Within DFT (r2SCAN), orthorhombic Co3 Nb2 Ni3 [Pmmm, #47] is found to have a bulk modulus of 227 GPa. Within DFT (r2SCAN), monoclinic Ga2 La3 Si2 [C2/m, #12] is found to have a bulk modulus of 59 GPa. triclinic C35H24N2O14Rh2 [P-1, #2] was studied in r2SCAN+rVV10, where its bulk modulus equals 13 GPa. monoclinic Ba2 F4 O3 W1 [Cc, #9] was studied in DFT (r2SCAN), where its bulk modulus equals 65 GPa. tetragonal Ag1 Mg1 Sr2 [P4/mmm, #123] was studied in DFT (r2SCAN), where its bulk modulus equals 25 GPa. Within r2SCAN+rVV10, tetragonal Pb3 Sn1 Te4 [P4/mmm, #123] is found to have a bulk modulus of 45 GPa. tetragonal Al2 Mg1 Pt9 [P4/mmm, #123] was studied in DFT (r2SCAN), where its bulk modulus equals 232 GPa. Within r2SCAN+rVV10, wurtzite MgSe is found to have a bulk modulus of 51 GPa. In the lab, MgSe (Fm-3m) shows a bulk modulus of 62.8 GPa (powder, energy-dispersive X-ray diffraction under pressure). Within DFT (r2SCAN), hexagonal Ga1 Hf1 Pt1 [P-62c, #190] is found to have a bulk modulus of 179 GPa. orthorhombic As1 Ba1 Ca1 Mg1 Sb1 [Cmc2_1, #36] was studied in r2SCAN+rVV10, where its bulk modulus equals 42 GPa. triclinic Fe2 O24 P6 Sb1 V3 [P1, #1] was studied in r2SCAN+U, where its bulk modulus equals 142 GPa. Within r2SCAN+rVV10, BiSb3Te6 [P21/m] is found to have a bulk modulus of 25 GPa. When BiSb3Te6 (alloy, R-3m) is measured, the bulk modulus is 39 GPa (ultrasonic pulse-echo). orthorhombic Al1 Ge1 Y2 [Amm2, #38] was studied in DFT (r2SCAN), where its bulk modulus equals 77 GPa. Within DFT (r2SCAN), rhombohedral Ag4 Ca1 Mg2 Sr1 [R-3m, #166] is found to have a bulk modulus of 36 GPa. HfRhIrPt [Pmmm] was studied in DFT (r2SCAN), where its bulk modulus equals 266 GPa. Bi8Se7 [P-3m1] was studied in r2SCAN+rVV10, where its bulk modulus equals 36 GPa.